Calculated properties

With r2SCAN meta-GGA, we obtain for Ni2FeCo [P4mm] an average volume per atom of 10.9 A^3/atom.
Calculations on NiMn [P-6m2] with GGA-PBEsol (remark: not the ground state; doubtful) yield an average volume per atom of 10.3 A^3/atom. When NiMn (P4/mmm) is measured, the volume is 11.89 Å³/atom (diffraction).
With GGA-PBEsol, we obtain for rock-salt lanthanum monotelluride (+0.75% biaxial strain in the (110) plane) an average volume per atom of 32.9 A^3/atom. As measured, unstrained LaTe (Fm-3m) has a volume of 33.32 Å³/atom (diffraction).
With GGA-PBE, we obtain for SnTi2O6 [C222] an average volume per atom of 21.3 A^3/atom.